First-principles data

## Cu₂GaTlS₄ in I4̄2m, No. 121
N12-SX results
calculated smallest direct gap: 0.606 eV

## AlN in F-43m, -3% uniaxial strain along [110]
hybrid DFT (HSE06) results
calculated smallest direct gap: 5.564 eV
energy relative to the unstrained cell: 10.66 meV/atom
uniaxial stress, positive in tension: -11.12 GPa
experiment: AlN (F-43m): smallest direct gap 5.93 eV (film, spectroscopic ellipsometry)

## tetragonal gamma-LiAlO₂
r2SCAN+D3(BJ)-ATM results
calculated smallest direct gap: 5.555 eV

## GaAl2As3 in I-4m2
evGW0@r2SCAN results
calculated smallest direct gap: 2.131 eV

## LiGaSSe in R3m, No. 160
HSE06+D3(BJ) results
calculated smallest direct gap: 1.028 eV

## TiSn3S4Se4 in P3m1
rVV10 results
calculated smallest direct gap: 0.282 eV

## Ba₄Hf₃SnO₁₂ in P4/mmm, No. 123
hybrid DFT (HSE06) results
calculated smallest direct gap: 4.632 eV

## K₂TiBr₄Cl₂ in I4/mmm, No. 139
hybrid DFT (HSE06) results
calculated smallest direct gap: 2.557 eV